{"formula": "CdAl₂SnO₆", "sg": "P3̄m1", "xc": "MACE-MPA-0+D3(BJ) (machine-learned potential)", "cell volume per atom [Å³/atom]": 11.6}
{"formula": "Pt₃In₃Sn₂", "sg": "Pm", "xc": "PET-OMat-S (machine-learned potential)", "cell volume per atom [Å³/atom]": 21.7}
{"formula": "K₅SnAs₃", "sg": "P2₁/c", "case": "+1% biaxial strain in the (001) plane", "xc": "DFT-PBEsol", "cell volume per atom [Å³/atom]": 32.4, "experiment": "unstrained K5SnAs3 (P21/c): volume = 32.29 Å³/atom (293 K, diffraction)"}
{"formula": "TaMn₂", "sg": "P6₃/mmc", "xc": "DFT-PBEsol", "cell volume per atom [Å³/atom]": 12.7, "experiment": "volume = 13.26 Å³/atom (diffraction)"}
{"formula": "fcc Ca", "sg": "Fm-3m", "case": "at 4 GPa", "xc": "MEAM (force field)", "cell volume per atom [Å³/atom]": 37.3, "experiment": "Ca (Fm-3m) at ambient pressure: volume = 43.34 Å³/atom (diffraction)"}
{"formula": "Mo₉Os₄Co₂", "sg": "Cmm2", "xc": "DFT-PBE", "cell volume per atom [Å³/atom]": 14.8}
{"formula": "Nb2RhCoAl4", "sg": "R-3m", "case": "at 12 GPa", "xc": "CHGNet 0.3.0 (machine-learned potential)", "cell volume per atom [Å³/atom]": 13.9}
{"formula": "CaZnO₂", "sg": "R3̄m", "case": "at 12 GPa", "xc": "PET-OMat-S (machine-learned potential)", "cell volume per atom [Å³/atom]": 11.1}
{"formula": "Al₄Zr₂C₅", "sg": "R3̄m", "case": "-0.75% biaxial strain in the (0001) plane", "xc": "DFT-PBEsol", "cell volume per atom [Å³/atom]": 11.8, "experiment": "unstrained Al4Zr2C5 (R3m): volume = 11.86 Å³/atom (diffraction)"}
{"formula": "Mn3Ge", "sg": "Pm-3n", "case": "+1% uniaxial strain along [001]", "xc": "SevenNet-l3i5 (machine-learned potential)", "cell volume per atom [Å³/atom]": 12.1}
{"formula": "NiZnGa₄", "sg": "C2/m", "case": "-0.75% biaxial strain in the (001) plane", "xc": "DFT-PBEsol", "cell volume per atom [Å³/atom]": 16.1}
{"formula": "Ge₃Si", "sg": "P4̄m2", "xc": "PET-MAD-S 1.6 (machine-learned potential)", "cell volume per atom [Å³/atom]": 22.1}
{"formula": "CdZnO₂", "sg": "P4/nmm", "xc": "DFT-PBEsol", "cell volume per atom [Å³/atom]": 14.3}
{"formula": "Mo₂SSe₂Te", "sg": "P3m1", "xc": "PBE+D3(BJ)", "cell volume per atom [Å³/atom]": 20.1}
{"formula": "Fe₆GaSn", "sg": "P6̄m2", "case": "at 5 GPa", "xc": "DFT-PBE", "cell volume per atom [Å³/atom]": 12.7}
{"formula": "Sr₂ScNbO₆", "sg": "I4/m", "case": "+3% uniaxial strain along [100]", "xc": "MACE-MPA-0+D3(BJ) (machine-learned potential)", "cell volume per atom [Å³/atom]": 13.5}
{"formula": "FeNiB2", "sg": "P21/m", "xc": "PET-OMat-S (machine-learned potential)", "cell volume per atom [Å³/atom]": 7.9}
{"formula": "bcc Ge", "case": "at 0.5 GPa", "xc": "WC", "cell volume per atom [Å³/atom]": 18.3, "experiment": "Ge (Fd-3m) at ambient pressure: volume = 22.63 Å³/atom (diffraction)"}
{"formula": "TaRu", "sg": "R-3m", "xc": "PET-OMAD-S (machine-learned potential)", "cell volume per atom [Å³/atom]": 15.8, "experiment": "TaRu (P4/mmm): volume = 15.79 Å³/atom (diffraction)"}
{"formula": "CsCl-type YRh", "case": "at 4 GPa", "xc": "DFT (LDA)", "cell volume per atom [Å³/atom]": 18.3, "experiment": "YRh (Pm-3m) at ambient pressure: volume = 19.77 Å³/atom (diffraction)"}
{"formula": "GaBN₂", "sg": "P3m1", "xc": "DFT (r2SCAN)", "cell volume per atom [Å³/atom]": 8.6}
{"formula": "Ba₃IrMn₂O₉", "sg": "R3m", "xc": "MACE-MPA-0 (machine-learned potential)", "cell volume per atom [Å³/atom]": 14.4}
{"formula": "Pb₂Hg₄S₃Te₃", "sg": "P3m1", "xc": "DFT-PBEsol", "cell volume per atom [Å³/atom]": 33.2}
{"formula": "AlB₃N₄", "sg": "Imm2", "case": "at 1 GPa", "xc": "PBE+D3(BJ)", "cell volume per atom [Å³/atom]": 10.0}